Task: estimate the r²SCAN result for TiNb3C2N2 [#187].
Answer: elastic constant C33 630.0 GPa and elastic constant C44 63.74 GPa

Q: What does PBE+D3(BJ) give for NbWMo2S8 [#187]?
A: The elastic constant C33 is 65.90 GPa, the elastic constant C44 is 17.02 GPa and the highest zone-centre vibration of the computed cell is 454.9 cm⁻¹.

Task: estimate the GGA-PBE result for HfZr2N3 [#164].
Answer: elastic constant C33 414.5 GPa, elastic constant C44 189.3 GPa and Poisson's ratio (Hill average) 0.246

Task: estimate the GGA-PBEsol result for TiNiSi2 [#123].
Answer: elastic constant C33 281.7 GPa and elastic constant C44 54.08 GPa

Task: estimate the GGA-PBEsol result for K5Sr2As3 [I4/mmm].
Answer: elastic constant C33 32.11 GPa and elastic constant C44 11.60 GPa

Q: What does GGA-PBE give for WSiC2 [#186]?
A: The elastic constant C33 is 455.1 GPa, the elastic constant C44 is 59.36 GPa, the Poisson's ratio (Hill average) is 0.306, the longitudinal speed of sound in a polycrystal is 6.494 km/s, the transverse speed of sound in a polycrystal is 3.435 km/s and the elastic Debye temperature is 502.2 K.

Task: estimate the GGA-PBEsol result for Sn2SiGe3 [#156].
Answer: elastic constant C33 124.4 GPa, elastic constant C44 32.72 GPa, Poisson's ratio (Hill average) 0.247, Vickers hardness (empirical estimate) 5.533 GPa, longitudinal speed of sound in a polycrystal 4.612 km/s and transverse speed of sound in a polycrystal 2.675 km/s

Task: estimate the r²SCAN result for Be10HfZr [P6/mmm].
Answer: elastic constant C33 288.8 GPa, elastic constant C44 172.8 GPa, highest zone-centre vibration of the computed cell 735.6 cm⁻¹, energy of mixing from Be5Zr and Be5Hf in the P6/mmm structure -0.061 meV/atom, Poisson's ratio (Hill average) 0.139 and longitudinal speed of sound in a polycrystal 7.840 km/s

Task: estimate the GGA-PBE result for KAgIn2Se2 [#164].
Answer: elastic constant C33 54.85 GPa and elastic constant C44 20.39 GPa

Task: estimate the GGA-PBE result for YSc2AlN4 [#160].
Answer: elastic constant C33 415.3 GPa and elastic constant C44 120.6 GPa

Task: estimate the GGA-PBEsol result for Sr2PtAgAs2 [P-6m2].
Answer: elastic constant C33 82.54 GPa and elastic constant C44 29.13 GPa

Task: estimate the GGA-PBE result for Zr3NbB8 [#191].
Answer: elastic constant C33 415.9 GPa, elastic constant C44 247.4 GPa, highest zone-centre vibration of the computed cell 775.2 cm⁻¹, energy of mixing from ZrB2 and NbB2 in the P6/mmm structure -0.358 meV/atom, Poisson's ratio (Hill average) 0.158 and longitudinal speed of sound in a polycrystal 9.332 km/s

Q: What does GFN1-xTB (tight binding) give for ordered Ge0.5Si4.5C [#156]?
A: The elastic constant C33 is 213.2 GPa and the elastic constant C44 is 35.61 GPa.

Q: What does GGA-PBEsol give for HfTi2N3 [I4/mmm]?
A: The elastic constant C33 is 582.3 GPa, the elastic constant C44 is 144.2 GPa, the Poisson's ratio (Hill average) is 0.237, the longitudinal speed of sound in a polycrystal is 7.819 km/s, the transverse speed of sound in a polycrystal is 4.590 km/s and the elastic Debye temperature is 700.3 K.

Task: estimate the GGA-PBEsol result for Ga2CO [#156].
Answer: elastic constant C33 216.3 GPa and elastic constant C44 63.36 GPa

Q: What does GGA-PBE give for HfZrN2 [P-6m2]?
A: The elastic constant C33 is 529.0 GPa, the elastic constant C44 is 112.0 GPa, the Poisson's ratio (Hill average) is 0.253, the longitudinal speed of sound in a polycrystal is 6.629 km/s, the transverse speed of sound in a polycrystal is 3.813 km/s and the elastic Debye temperature is 552.0 K.

Q: What does GGA-PBEsol give for Th2Ag [#140]?
A: The elastic constant C33 is 117.1 GPa, the elastic constant C44 is 35.56 GPa, the Poisson's ratio (Hill average) is 0.341, the longitudinal speed of sound in a polycrystal is 3.207 km/s, the transverse speed of sound in a polycrystal is 1.577 km/s and the elastic Debye temperature is 176.2 K.

Q: What does GGA-PBE give for ordered LiTa0.5Nb0.5O3 [#148]?
A: The elastic constant C33 is 275.6 GPa, the elastic constant C44 is 110.9 GPa, the Poisson's ratio (Hill average) is 0.220, the longitudinal speed of sound in a polycrystal is 6.841 km/s, the transverse speed of sound in a polycrystal is 4.097 km/s and the elastic Debye temperature is 609.5 K.

Q: What does GGA-PBEsol give for ordered YSc0.5In0.5N2 [#160]?
A: The elastic constant C33 is 341.5 GPa and the elastic constant C44 is 97.18 GPa.

Q: What does LDA give for Hg3Zn3STe5 [P3m1]?
A: The elastic constant C33 is 98.02 GPa, the elastic constant C44 is 15.92 GPa and the Poisson's ratio (Hill average) is 0.338.

Q: What does r²SCAN give for Zr12MnNiTe4 [#189]?
A: The elastic constant C33 is 184.2 GPa, the elastic constant C44 is 74.10 GPa, the highest zone-centre vibration of the computed cell is 241.5 cm⁻¹ and the energy of mixing from Zr6MnTe2 and Zr6NiTe2 in the P-62m structure is 18.00 meV/atom.

Task: estimate the GGA-PBE result for CdInGaSe4 [I-4].
Answer: elastic constant C33 42.20 GPa, elastic constant C44 21.93 GPa, highest zone-centre vibration of the computed cell 235.5 cm⁻¹, energy of mixing from CdGa2Se4 and CdIn2Se4 in the I-4 structure -0.151 meV/atom, Poisson's ratio (Hill average) 0.254 and longitudinal speed of sound in a polycrystal 3.126 km/s

Q: What does GGA-PBE give for ordered KSnAs0.5Sb0.5 [#156]?
A: The elastic constant C33 is 32.41 GPa, the elastic constant C44 is 12.61 GPa, the Poisson's ratio (Hill average) is 0.250, the longitudinal speed of sound in a polycrystal is 3.177 km/s, the transverse speed of sound in a polycrystal is 1.835 km/s and the elastic Debye temperature is 184.8 K.

Task: estimate the GGA-PBEsol result for KRbSn2O3 [#166].
Answer: elastic constant C33 44.10 GPa, elastic constant C44 15.15 GPa, highest zone-centre vibration of the computed cell 689.8 cm⁻¹, Poisson's ratio (Hill average) 0.191, longitudinal speed of sound in a polycrystal 3.613 km/s and transverse speed of sound in a polycrystal 2.233 km/s

Q: What does GGA-PBEsol give for LaThIr6B4 [#191]?
A: The elastic constant C33 is 288.4 GPa, the elastic constant C44 is 123.4 GPa, the highest zone-centre vibration of the computed cell is 691.2 cm⁻¹, the Poisson's ratio (Hill average) is 0.304, the longitudinal speed of sound in a polycrystal is 5.142 km/s and the transverse speed of sound in a polycrystal is 2.729 km/s.

Task: estimate the GGA-PBEsol result for Y3Sc4N7 [#160].
Answer: elastic constant C33 389.1 GPa, elastic constant C44 143.9 GPa and Poisson's ratio (Hill average) 0.203

Q: What does GGA-PBE give for TaMoN2 [#164]?
A: The elastic constant C33 is 764.1 GPa and the elastic constant C44 is 259.8 GPa.

Task: estimate the GGA-PBEsol result for ordered Cd0.75Hg0.25S0.25Te0.75 [#156].
Answer: elastic constant C33 73.25 GPa, elastic constant C44 11.60 GPa and Poisson's ratio (Hill average) 0.361

Q: What does GGA-PBE give for Ni2Cu3Al5 [#123]?
A: The elastic constant C33 is 160.7 GPa and the elastic constant C44 is 102.8 GPa.

Q: What does r²SCAN give for YB2C2 [#127]?
A: The elastic constant C33 is 230.0 GPa, the elastic constant C44 is 91.68 GPa, the Poisson's ratio (Hill average) is 0.212, the longitudinal speed of sound in a polycrystal is 9.041 km/s, the transverse speed of sound in a polycrystal is 5.463 km/s and the elastic Debye temperature is 828.9 K.
In the lab, it shows a Debye temperature of 680 K (polycrystal, calorimetric, T^3 term of the heat capacity).

Task: estimate the GGA-PBEsol result for RhCo [#187].
Answer: elastic constant C33 441.1 GPa, elastic constant C44 104.4 GPa, largest spin moment on one atom 1.829 μB, Poisson's ratio (Hill average) 0.279, longitudinal speed of sound in a polycrystal 6.135 km/s and transverse speed of sound in a polycrystal 3.399 km/s

Task: estimate the GGA-PBE result for HfWN2 [#187].
Answer: elastic constant C33 605.4 GPa, elastic constant C44 183.5 GPa and Poisson's ratio (Hill average) 0.231